{"formula": "monoclinic Al3Mo", "sg": "C2/m", "xc": "r²SCAN", "cell volume per atom [Å^3/atom]": 15, "expt.": "Al3Mo (Cm): volume = 15.11 Å³/atom (diffraction)"}
{"formula": "orthorhombic Pt2Pd5Mn", "sg": "Pbam", "xc": "r²SCAN", "average net Bader charge per Mn atom [e]": 1.04, "average net Bader charge per Pd atom [e]": -0.05, "average net Bader charge per Pt atom [e]": -0.41}
{"formula": "rhombohedral As4Te3", "sg": "R-3m", "xc": "r2SCAN+rVV10", "reflectivity for light of wavelength 450 nm [%]": 81, "reflectivity for light of wavelength 550 nm [%]": 80, "reflectivity for light of wavelength 633 nm [%]": 76, "reflectivity for light of wavelength 650 nm [%]": 76}
{"formula": "C13H14Cl2N2Pb", "sg": "P21/m", "xc": "r2SCAN+rVV10", "average net Bader charge per N atom [e]": -1.34, "average net Bader charge per H atom [e]": 0.05, "average net Bader charge per Pb atom [e]": 1.33, "average net Bader charge per C atom [e]": 0.16, "average net Bader charge per Cl atom [e]": -0.71}
{"formula": "monoclinic ZnBa2Si2S7", "sg": "C2/c", "xc": "r2SCAN+rVV10", "average net Bader charge per Ba atom [e]": 1.55, "average net Bader charge per Zn atom [e]": 0.98, "average net Bader charge per Si atom [e]": 2.69, "average net Bader charge per S atom [e]": -1.35}
{"formula": "orthorhombic LiNa2RbF4", "sg": "Cmcm", "xc": "HSE", "calculated lowest direct bandgap [eV]": 8.49, "bandgap calculated with spin–orbit coupling (SOC) [eV]": 8.47}
{"formula": "monoclinic CuNi4N", "sg": "C2/c", "xc": "r²SCAN", "shortest Ni–N distance [Å]": 1.84, "shortest Ni–Cu distance [Å]": 2.51}
{"formula": "ScCoRuP2", "sg": "I-4m2", "xc": "r²SCAN", "maximum ρλ over the transport axes [×10⁻¹⁶ Ω m²]": 17.1}
{"formula": "Tm3CuO6", "sg": "P-1", "xc": "r²SCAN", "n-type DOS effective mass [m_e]": 2.6, "electron effective density of states (Nc) at 300 K [cm^-3]": 1e+20, "E_CB2 − E_CB1 [eV]": 4.71, "effective mass (holes) [m_e]": 1.5, "hole DOS effective mass [m_e]": 6.2, "NV (300 K) [cm^-3]": 3.9e+20}
{"formula": "monoclinic BiLaBa2O6", "sg": "P21/c", "xc": "r²SCAN", "elastic constant C46 [GPa]": 3.9}
{"formula": "D03 Fe3Si", "xc": "r²SCAN", "remark": "metallic, and in good metals electrons carry most of the heat", "Wiedemann–Franz estimate of the electron thermal conductivity in PBEsol at 300 K [W/(m K)]": 28, "Pugh ratio (K/G)": 3.53, "longitudinal speed of sound [km/s]": 5.73, "transverse wave speed cT [km/s]": 2.60, "Debye velocity [km/s]": 2.93, "Debye temperature θD [K]": 391, "κL,min [W/(m K)]": 1.2, "expt.": "Debye temperature = 501 K (from elastic constants at 0 K)"}
{"formula": "HfNiIr", "sg": "P63/mmc", "xc": "r²SCAN", "interband ε2 at 3 eV": 15, "interband ε2 at 5 eV": 13}
{"formula": "C18H12CuN6S4", "sg": "P-1", "xc": "r2SCAN+rVV10", "calculated electronic band gap [eV]": 0.8}
{"formula": "orthorhombic Mo2WSc", "sg": "Imm2", "xc": "r²SCAN", "total DOS at the Fermi energy calculated with SOC [per eV per atom]": 0.77}
{"formula": "orthorhombic SiH4Te", "sg": "Amm2", "xc": "r2SCAN+rVV10", "first-neighbor distance r(H–H) [Å]": 0.75, "shortest Si–H distance [Å]": 1.48, "shortest Si–Te distance [Å]": 2.51}
{"formula": "rhombohedral Sr3LiSbO6", "sg": "R-3c", "xc": "GW (G0W0@r2SCAN)", "calculated lowest direct bandgap [eV]": 6.21, "Z(VBM)": 0.78, "Z(CBM)": 0.85, "bandgap calculated with spin–orbit coupling (SOC) [eV]": 5.86, "calculated direct band gap with SOC [eV]": 6.21}